Computed values

With N12-SX, we obtain for the (001) surface of IrPTe (P21/c) (9.1 Å film) an electron affinity (EA) of 4.27 eV.

Calculations on Ti substituting for V in VIr3 (Pm-3m) (1 in 8) with DFT (PBEsol) yield a ΔE_sub of -1.09 eV.

With PET-OMat-S (machine-learned potential), we obtain for a Cu-for-Si substitution (Cu_Si) in D88 Zr5Si3 (1 out of 12) a ΔE_sub of 2.28 eV.

Calculations on RuPtAl4(11-20) (R-3m, rhombohedral) (4.1 Å thin film) with DFT (PBEsol) yield an E_surf of 1.55 J m-2.

With HSE06 hybrid DFT, we obtain for Mn2CoNi(100) (I-4m2, tetragonal) (7.0 Å thin film) (remark: doubtful: it includes the strain energy of another functional's geometry) an E_surf of 1.10 J m-2.

With HSE12, we obtain for ordered In0.2Al0.8P0.2Sb0.8(100) (I-4, tetragonal) (14.4 Å thin film) an electron affinity (EA) of 4.30 eV.

Calculations on RuRh4 (C2/m, monoclinic) with DFT (PBEsol) yield a bulk modulus B0 of 305 GPa.

Calculations on a Rh-for-Si substitution (Rh_Si) in pyrite-type SiN2 (1 out of 16) with r2SCAN+rVV10 yield a net μ_spin per cell of 1 μB and a max. atomic spin moment ms of 0.447 μB.

Calculations on the (001) facet of lapieite (CuNiSbS3) (12.1 Å thin film) with DFT-LDA yield a VBM depth below vacuum of 5.07 eV.

With BLYP, we obtain for Ca2MgRh3(10-10) (P6_3/mmc, hexagonal) (4.7 Å thin film) (remark: doubtful: it includes the strain energy of another functional's geometry) an E_surf of 1.00 J m-2.

With AK13, we obtain for an Au-for-Mg substitution (Au_Mg) in MgTa2O6 (P4_2/mnm, tetragonal) (1 out of 4) a computed largest gap near EF of 0.813 eV and a computed HOMO-LUMO gap of 0.155 eV. Measurements on MgTa2O6 (P42/mnm) find an optical gap of 4.28 eV (at an unstated temperature, from the absorption edge in transmission, on a single crystal).

Calculations on ordered Cd0.25Hg0.75Se (I-42m, tetragonal) with r2SCAN meta-GGA yield an elastic stiffness coefficient c44 of 20.86 GPa, a Voigt-Reuss-Hill Poisson ratio ν_VRH of 0.376, a longitudinal sound speed in the polycrystalline material of 3.078 km s⁻¹, an aggregate shear-wave velocity VS of 1.374 km s⁻¹ and an elastic-constant Debye temperature TD of 149.3 K.